DFT-PBEsol run on hexagonal Ca2Zn3Al in P63/mmc finished: electronic density of states near the Fermi level (within about 0.4 eV) = 0.403 states/eV per atom
DFT-PBEsol run on orthorhombic SrCaAuAl in Amm2, neutral aluminum-on-strontium antisite (Al_Sr), 24-atom cell finished: electronic density of states near the Fermi level (within about 0.4 eV) = 0.658 states/eV per atom
DFT-PBEsol run on cubic YZr3N4 in Pm-3m, tantalum-on-zirconium substitution (Ta_Zr), 1 in 12 finished: substitution energy E_sub = 1.84 eV
DFT-HSE06 run on CaMgAuIn in C2/m, (110) surface, 4.1 Å film (remark: doubtful) finished: electronic density of states near the Fermi level (within about 0.2 eV) = 0.636 states/eV per atom
DFT-r2SCAN run on Ga7Te10 in R32, Na substituting for Ga (site 1 of 3), 1 in 14 finished: substitution energy E_sub = 0.13 eV
PET-MAD-S 1.6 (machine-learned potential) run on AuAgSb in F-43m finished: V/N = 22.5 Å³ per atom
SCAN run on beta-tellurium(VI) oxide, indium-on-tellurium substitution (In_Te), 1 in 8 (remark: doubtful: it includes the strain energy of another functional's geometry) finished: substitution energy E_sub = 4.08 eV
DFT-HSE06 run on trigonal barium zinc oxysulfide(11-20) slab in P3m1, 4.0 Å film finished: ionisation energy = 4.99 eV
DFT-HSE06 run on InAl5As6 in P-4m2 finished: theoretical width of the largest electronic gap close to E_F = 2.023 eV, theoretical highest occupied to lowest unoccupied eigenvalue gap = 2.023 eV
DFT-HSE06 run on InSnI3 in R-3 finished: formation energy per atom = -0.59 eV/atom
DFT-HSE06 run on tetragonal Zr5Ag(101) slab in P4/mmm, 9.2 Å film (remark: doubtful: it includes the strain energy of another functional's geometry) finished: surface formation energy = 1.78 J/m2
DFT-r2SCAN run on rhombohedral SrCa3Ir2Rh6 in R3m finished: V/N = 18.1 Å³ per atom
DFT-r2SCAN run on monoclinic In3PAsSb in Pm, neutral vacancy on the arsenic sublattice (V_As) (site 2 of 2), 24-atom cell finished: theoretical highest occupied to lowest unoccupied eigenvalue gap = 0.000 eV
DFT-r2SCAN run on Sc3CoGa3Ge2 in P31m, Cu substituting for Ge, 1 in 6 finished: substitution energy E_sub = 0.51 eV
DFT-r2SCAN run on tetragonal zinc orthogermanate in I41/amd, indium-on-germanium substitution (In_Ge), 1 in 4 finished: theoretical width of the largest electronic gap close to E_F = 1.640 eV, theoretical highest occupied to lowest unoccupied eigenvalue gap = 0.000 eV [experimental value: undoped Zn2GeO4 (R-3): band gap = 4.4 eV (powder, diffuse reflectance)]
r2SCAN+SOC run on tetragonal BaAu3Si in I4mm, zinc-on-gold substitution (Zn_Au) (9-fold site), 1 in 15 (remark: doubtful: it includes the strain energy of another functional's geometry) finished: substitution energy E_sub = 0.35 eV
r2SCAN+rVV10 run on tetragonal Fe6Ga2N in P4/mmm, vanadium-on-iron substitution (12-fold site), 1 in 24 (remark: doubtful) finished: electronic density of states near the Fermi level (within about 0.4 eV) = 0.557 states/eV per atom, spin polarization near the Fermi level = -43.30 %, net spin magnetization integrated over the cell = 54.14 μ_B, maximum atom-resolved spin moment = 2.777 μ_B
DFT-PBEsol run on monoclinic Pb4CdSeSTe3 in Cm (remark: doubtful: the gap is so narrow that the bands may be inverted) finished: harmonic average of the effective mass of holes over crystal directions = 0.171 m_0
r2SCAN+SOC run on monoclinic TaW8Mo3 in C2/m, neutral tantalum-on-molybdenum antisite (Ta_Mo) (next to 2 Mo and 6 W), 36-atom cell, from the pure elements (remark: doubtful: it includes the strain energy of another functional's geometry) finished: E_form = -0.47 eV
DFT-r2SCAN run on orthorhombic TaAu5 in Amm2, hafnium-on-tantalum substitution (Hf_Ta), 1 in 6 finished: unit cell dimension a = 4.828 Å, unit-cell parameter b = 2.870 Å, unit-cell edge length c = 15.21 Å, ⟨d⟩ from the doped site to its 12 NNs = 2.923 Å, ΔV/V (per-atom volumes) = 0.588 %
r2SCAN+rVV10 run on hexagonal ScZn2(11-20) slab in P6/mmm, 8.6 Å film finished: surface formation energy = 1.86 J/m2
r2SCAN+D3(BJ)-ATM run on GaAlNSb in Cc, neutral N vacancy, 40-atom cell, from the pure elements finished: E_form = 2.31 eV
r2SCAN+rVV10+SOC run on orthorhombic Sn2Ge3Si3 in Amm2, lead-on-tin substitution (Pb_Sn), 1 in 8 finished: substitution energy E_sub = 0.66 eV
rigid-ion Morse (force field) run on orthorhombic Sn3SiO8 in Immm finished: polycrystalline shear wave velocity = 4.227 km/s, θ_D from elastic constants = 629.7 K
r2SCAN+D3(BJ) run on rhombohedral BiSbTe3 in R3m finished: formation energy per atom = -0.20 eV/atom
PET-OMat-S (machine-learned potential) run on tetragonal YSc2In3N6 in P4mm, neutral vacancy on the scandium sublattice (V_Sc) (site 1 of 2), 48-atom cell, from the pure elements finished: E_form = 8.36 eV
r2SCAN+rVV10 run on tetragonal Al4C2SSe in I-4, chlorine-on-selenium substitution (Cl_Se), 1 in 8 finished: theoretical width of the largest electronic gap close to E_F = 1.799 eV, theoretical highest occupied to lowest unoccupied eigenvalue gap = 0.000 eV
DFT-PBEsol run on monoclinic TiNiAl6 in C2/m (remark: without LO-TO splitting) finished: highest Γ-point phonon frequency = 373 cm^-1
DFT (LDA) run on orthorhombic Ba2MnSi3 in Fmmm finished: magnetization M = 0.63 μB/atom
DFT-PBEsol run on trigonal HgZn2S2Se in P3m1 finished: θ_D from elastic constants = 241.6 K
DFT-HSE06 run on cubic aluminum orthoniobate in F-43m, nitrogen-on-oxygen substitution (N_O), 1 in 16 (remark: doubtful: differences from other cells or methods may come from unequal k-meshes, smearings or other settings) finished: maximum atom-resolved spin moment = 0.589 μ_B
BEEF-vdW run on orthorhombic Pb5Se4Te(001) slab in Immm, 10.9 Å film finished: ionisation energy = 4.74 eV